{"compound": "Cu3Sn", "space_group": "I4/mmm", "method": "DFT-r2SCAN", "bulk modulus [GPa]": 126, "experimental value": "Cu3Sn (Pmmn): bulk modulus 113.8 GPa (ultrasonic pulse-echo)"}
{"compound": "Ca2TaN3", "space_group": "Cmc21", "method": "DFT-r2SCAN", "bulk modulus [GPa]": 95}
{"compound": "chalcopyrite AlAs2Ga", "method": "r²SCAN+rVV10", "bulk modulus [GPa]": 76}
{"compound": "Al14GeTa2Zn3", "space_group": "R-3m", "method": "DFT-r2SCAN", "bulk modulus [GPa]": 104}
{"compound": "B2FeW2", "space_group": "Immm", "method": "DFT-r2SCAN", "bulk modulus [GPa]": 318}
{"compound": "Ba2HgMn2O9Sr2", "space_group": "P321", "method": "r²SCAN+U", "bulk modulus [GPa]": 101}
{"compound": "CoRh2", "space_group": "Cm", "method": "DFT-r2SCAN", "bulk modulus [GPa]": 242}
{"compound": "Tl3TaSe2", "space_group": "R3m", "method": "r²SCAN+rVV10", "bulk modulus [GPa]": 46}
{"compound": "Y3Te5", "space_group": "Pmmm", "method": "r²SCAN+rVV10", "bulk modulus [GPa]": 53}
{"compound": "CoFe2O6Tc", "space_group": "R3", "method": "r²SCAN+U", "bulk modulus [GPa]": 211}
{"compound": "BH6P", "space_group": "R3", "method": "r²SCAN+rVV10", "bulk modulus [GPa]": 7}
{"compound": "Au2GaSb", "space_group": "P-6m2", "method": "DFT-r2SCAN", "bulk modulus [GPa]": 91}
{"compound": "V3Be7Si2", "space_group": "R3m", "method": "DFT-r2SCAN", "bulk modulus [GPa]": 166}
{"compound": "Cu2H3Ti", "space_group": "P4/nmm", "method": "DFT-r2SCAN", "bulk modulus [GPa]": 138}
{"compound": "La3NdNi2O12Ti2", "space_group": "P-1", "method": "r²SCAN+U", "bulk modulus [GPa]": 166}
{"compound": "NbAs", "space_group": "I41md", "method": "DFT-r2SCAN", "bulk modulus [GPa]": 172, "experimental value": "bulk modulus 179.6 GPa (tetragonal, powder, 300 K, high-pressure XRD)"}
{"compound": "O17Sb8Zn3Zr", "space_group": "P1", "method": "r²SCAN+rVV10", "bulk modulus [GPa]": 59}
{"compound": "Tl4In8Sn3Te19", "space_group": "C2", "method": "r²SCAN+rVV10", "bulk modulus [GPa]": 19}
{"compound": "Li2O5Zn4", "space_group": "I-4", "method": "DFT-r2SCAN", "bulk modulus [GPa]": 125}
{"compound": "AlCo2Ge2", "space_group": "P3m1", "method": "DFT (LDA)", "bulk modulus [GPa]": 177}
{"compound": "GaAl4B6", "space_group": "R-3m", "method": "DFT (LDA)", "bulk modulus [GPa]": 151}
{"compound": "MoN2Ta2W", "space_group": "P4mm", "method": "DFT-r2SCAN", "bulk modulus [GPa]": 332}
{"compound": "Sr4GeSiB4O14", "space_group": "P-4", "method": "DFT-r2SCAN", "bulk modulus [GPa]": 139}
{"compound": "CaV4O11", "space_group": "C2/m", "method": "DFT-r2SCAN", "bulk modulus [GPa]": 33}
{"compound": "IrSi4As2", "space_group": "Cm", "method": "DFT-r2SCAN", "bulk modulus [GPa]": 123}
{"compound": "Au2LiNa2Sn2", "space_group": "P-4m2", "method": "DFT-r2SCAN", "bulk modulus [GPa]": 52}
{"compound": "KLaNi4P4", "space_group": "P4/nmm", "method": "DFT-r2SCAN", "bulk modulus [GPa]": 64}
{"compound": "half-Heusler GeNiTi", "method": "r²SCAN+rVV10", "bulk modulus [GPa]": 164}
{"compound": "Cu2LiSn", "space_group": "Pmmn", "method": "DFT-r2SCAN", "bulk modulus [GPa]": 83}
{"compound": "CaN4Ti3", "space_group": "R-3m", "method": "DFT-r2SCAN", "bulk modulus [GPa]": 238}
{"compound": "B6NbTi2", "space_group": "R-3m", "method": "DFT-r2SCAN", "bulk modulus [GPa]": 274}
{"compound": "SSiY", "space_group": "P4/nmm", "method": "DFT-r2SCAN", "bulk modulus [GPa]": 91}